Formula, Symmetry, Case, Theory, Result, observed
orthorhombic LaMg2ScO5, "Cmcm, orthorhombic", -, r2SCAN, crystal density 4.91 g/cc; energy relative to competing phases 127 meV per atom; atomization energy per atom 6.17 eV per atom, -
rhombohedral Tl4CdF6, "R-3, rhombohedral", -, HSEsol, computed band gap 4.2 eV, -
RbNaZn2P2, P-3m1, "gap: HSE06, wavelength: 589, thickness: 500", "an independent-particle absorption spectrum (r2SCAN, shifted to HSE06's gap)", computed offset of the absorption edge above Eg 0.05 eV; refractive index at a wavelength of 589 nm 3.13; Δn(589 nm) 0.845, -
cubic CsFeTiO4, "F-43m, cubic", -, r2SCAN+U, crystal density 3.30 g/cc; energy relative to competing phases 28 meV per atom, -
orthorhombic Sr4FeO5, "Pmmm, orthorhombic", -, r2SCAN+U+rVV10, ΔHf -2.8 eV per atom, -
orthorhombic MnCrIr2O5F3, "Pca2_1, orthorhombic", -, r2SCAN+U, ΔHf -1.9 eV per atom, -
trigonal CaPd2H2, "P-3m1, trigonal", -, r2SCAN, crystal density 6.77 g/cc; energy relative to competing phases 309 meV per atom; atomization energy per atom 3.25 eV per atom; total DOS at the Fermi energy 0.20 per eV per atom, -
triclinic AuI2Br, "P-1, triclinic", -, r2SCAN+rVV10, ΔHf -0.1 eV per atom, -
rhombohedral CsGeCl3, -, -, DD-r2SCANH with spin-orbit coupling, DD-r2SCANH minimum direct gap minus fundamental gap 0.00 eV, -
rutile VO2, -, -, PBE, crystal density 4.62 g/cc; energy relative to competing phases 6 meV per atom; atomization energy per atom 6.22 eV per atom; total DOS at the Fermi energy 0.49 per eV per atom, "density 4.65 g/cm³ (tetragonal, theoretical density); VO2 (monoclinic, P21/c): cohesive energy 5.9241 eV per atom (0 K)"
GaF3, I4/mcm, -, r2SCAN+U, average volume per atom 13 Å3/atom, "GaF3 (R-3c): volume 11.77 Å³/atom (293 K, diffraction)"
monoclinic NaCaLaSb2, "P2_1/m, monoclinic", -, r2SCAN, ΔHf -1.1 eV per atom, -